Computed values

formula	symmetry	case	measured	method	remark	highest-frequency Γ mode without LO–TO splitting [cm^-1]
V3Cu2	I4/mmm	at 6 GPa	-	HSE06	without LO-TO splitting	335
IrAgCu₂	P4/mmm	at 2.5 GPa	-	PET-OMat-S (machine-learned potential)	without LO-TO splitting	225
Bi3InS6	R3m	+3% biaxial strain in the (0001) plane	-	PET-MAD-S 1.6+D3(BJ) (machine-learned potential)	without LO-TO splitting	263
CsGaSe₂	C2/c	-	-	PBEsol	without LO-TO splitting	283
Al₄Se₃O₂	C2/m	-	-	PET-MAD-S 1.6 (machine-learned potential)	without LO-TO splitting	635
AuInSTe	Cc	-	-	PBEsol	without LO-TO splitting	352
Mg₂Zn₃S₄Se	I4̄m2	-	-	PBE0	without LO-TO splitting	400
RbK2TlBr4	P2/m	on the lattice of RbK2TlCl4	-	SevenNet-l3i5 (machine-learned potential)	without LO-TO splitting	143
fluorite-type AuIn₂	-	-0.5% biaxial strain in the (110) plane	-	HSE06	without LO-TO splitting	120
Ta₂Sn₂S₇Se	P3m1	-	-	rVV10	without LO-TO splitting	355
cobalt monoboride (CoB)	Pnma	+4.5% shear strain between [001] and [010]	-	PBEsol	without LO-TO splitting	740
CuAgCdSiS₂Te₂	C2	-	-	r2SCAN	without LO-TO splitting	449
scandium arsenate (ScAsO₄)	Cmmm	-	-	PBEsol	without LO-TO splitting	783
SrCa2LaNi	P4/mmm	-	-	PBEsol	without LO-TO splitting	195
tritin tetroxide (Sn₃O₄)	P2₁/c	+1% uniaxial strain along [001]	Sn3O4 (monoclinic, P21/c): highest zone-centre phonon = 700 cm⁻¹ (film, 295 K, Raman)	r²SCAN+rVV10	without LO-TO splitting	718
HgZnSe₂	I4̄2d	-	-	PBEsol	without LO-TO splitting	218
Na₄AuIBrCl	P2/m	-	-	PBEsol	without LO-TO splitting	196
GeSiC	Imm2	+1.5% uniaxial strain along [100]	-	PET-OMAD-S (machine-learned potential)	without LO-TO splitting	671
CsAgMgTe₂	I4̄m2	on the lattice of CsAgCdTe2	-	r2SCAN	without LO-TO splitting	245
nickel orthosilicate spinel	-	+1.6% biaxial strain in the (110) plane, other dimensions held	unstrained Ni2SiO4 (Fd-3m): highest zone-centre phonon = 848 cm⁻¹ (Raman)	PBEsol	without LO-TO splitting	765
Mg₂ZnN₂	C2/m	-	-	HSE06	without LO-TO splitting	684
wurtzite indium antimonide	P6₃mc	+1.5% uniaxial strain along [0001], other dimensions held	unstrained InSb (F-43m): highest zone-centre phonon = 184.8 cm⁻¹	LDA	without LO-TO splitting	180
Na2GeMoN4	I-4	-	-	HSE06	without LO-TO splitting	1009
GaAl₅As₆	C222	-	-	r2SCAN	without LO-TO splitting	394
In₃N₂P	I4̄m2	-	-	HSE06	without LO-TO splitting	520
zinc blende ZnSe	F4̄3m	at 0.5 GPa	ZnSe (zinc blende, F-43m) at ambient pressure: highest zone-centre phonon = 205 cm⁻¹ (powder, 300 K, Raman scattering)	r2SCAN	without LO-TO splitting	207
Rb2BaSrSb2	P-4m2	-	-	r2SCAN	without LO-TO splitting	110
LaCuAl	P6̄2m	-	-	SevenNet-0 (machine-learned potential)	without LO-TO splitting	274
NiAuIn₂	P3̄m1	-	-	r2SCAN	without LO-TO splitting	219
In₄N₃P	Pm	-	-	r2SCAN	without LO-TO splitting	545
MgCu₄P₂	P4₂/mnm	-	-	PBEsol	without LO-TO splitting	370
NaVI₃	P6₃/mmc	-	-	PBEsol	not the ground state; without LO-TO splitting	248